Computed values

Al4 As4 Ga2 P1 Sb1 [C222] | PBE+D3(BJ) | directional harmonic mean hole mass ⟨1/m_h*⟩⁻¹ 0.211 m_0
O6 Pb1 Sr2 Zr1 [P4/mbm] | vdW-DF-cx (remark: doubtful) | directional harmonic mean hole mass ⟨1/m_h*⟩⁻¹ 3.123 m_0
ordered Sn₀.₅Ge₀.₅S₂ [I4₁/a] | PBE+D3(BJ) (remark: doubtful) | directional harmonic mean hole mass ⟨1/m_h*⟩⁻¹ 1.656 m_0
Cd1 Ge1 O7 Si1 Sn1 [P1] | PBE+D3(BJ) (remark: doubtful) | directional harmonic mean hole mass ⟨1/m_h*⟩⁻¹ 2.827 m_0
alpha-platinum dioxide [P-3m1], two-dimensional (2D) nanosheet, layer count 1 | GLLB-SC (remark: doubtful) | directional harmonic mean hole mass ⟨1/m_h*⟩⁻¹ 2.353 m_0
Cl9 Cs3 P2 [P-3m1] | r2SCAN | directional harmonic mean hole mass ⟨1/m_h*⟩⁻¹ 0.958 m_0
3R-tungsten disulfide [R3m] | LDA (VWN) | directional harmonic mean hole mass ⟨1/m_h*⟩⁻¹ 0.620 m_0; vs measured: WS2 (single-layer 2H, P63/mmc): hole mass 0.45 m_e (monolayer, doped, 85 K, ARPES)
AgAlCl4 [P-1] | LDA (remark: doubtful) | directional harmonic mean hole mass ⟨1/m_h*⟩⁻¹ 2.951 m_0
ordered TiSn₀.₅Ge₀.₅O₄ [Immm] | PBE | directional harmonic mean hole mass ⟨1/m_h*⟩⁻¹ 1.751 m_0 | highest Γ-point phonon frequency of the simulation cell 758.4 cm^-1
Al1 Ga1 N6 Sc4 [Cmmm] | WC (remark: doubtful: the gap is so narrow that the bands may be inverted) | directional harmonic mean hole mass ⟨1/m_h*⟩⁻¹ 0.335 m_0
Ge1 O6 Ti2 [C2] | PBEsol (remark: doubtful) | directional harmonic mean hole mass ⟨1/m_h*⟩⁻¹ 2.780 m_0
Bi1 F4 Tl1 [P-42₁m] | PBE | directional harmonic mean hole mass ⟨1/m_h*⟩⁻¹ 0.922 m_0
AlCl3 [C2/m], sheet, 1 layer | vdW-DF-cx (remark: doubtful) | directional harmonic mean hole mass ⟨1/m_h*⟩⁻¹ 1.998 m_0
N8 Si3 Zr3 [Pm] | LDA (remark: doubtful) | directional harmonic mean hole mass ⟨1/m_h*⟩⁻¹ 1.726 m_0
Bi2 Sb1 Sc1 Se2 Te4 [Pm] | LDA | directional harmonic mean hole mass ⟨1/m_h*⟩⁻¹ 0.171 m_0
indium monotelluride (InTe) [R3m], two-dimensional (2D) nanosheet, 3 monolayers | r²SCAN+D3(BJ) | directional harmonic mean hole mass ⟨1/m_h*⟩⁻¹ 0.915 m_0
Zn6Se3TeS2 [P2] | PBE+D3(BJ) | directional harmonic mean hole mass ⟨1/m_h*⟩⁻¹ 0.370 m_0
Li4C2P3N [Amm2] | LDA (remark: doubtful) | directional harmonic mean hole mass ⟨1/m_h*⟩⁻¹ 0.134 m_0
arsenic triselenide (As₂Se₃) [C2/m], two-dimensional (2D) nanosheet, 2 monolayers | PBE+D3 (remark: doubtful) | directional harmonic mean hole mass ⟨1/m_h*⟩⁻¹ 0.281 m_0
Pb4SnTe4S [C2/m] | PBEsol (remark: doubtful: the gap is so narrow that the bands may be inverted) | directional harmonic mean hole mass ⟨1/m_h*⟩⁻¹ 0.094 m_0
Cr1 Mo1 O12 W2 [Cm] | LDA+U (remark: doubtful) | directional harmonic mean hole mass ⟨1/m_h*⟩⁻¹ 1.689 m_0
Ge4TeSe3, sheet | PBE | directional harmonic mean hole mass ⟨1/m_h*⟩⁻¹ 0.215 m_0 | mixing energy relative to isostructural GeTe and GeSe sheets 4.855 meV per atom
Al1 Ge2 O8 Ta1 [I-4m2] | PBE (remark: doubtful) | directional harmonic mean hole mass ⟨1/m_h*⟩⁻¹ 2.114 m_0
S1 Se1 Sn1 [Cm], two-dimensional (2D) nanosheet, layer count 1 | r²SCAN+rVV10 | directional harmonic mean hole mass ⟨1/m_h*⟩⁻¹ 0.398 m_0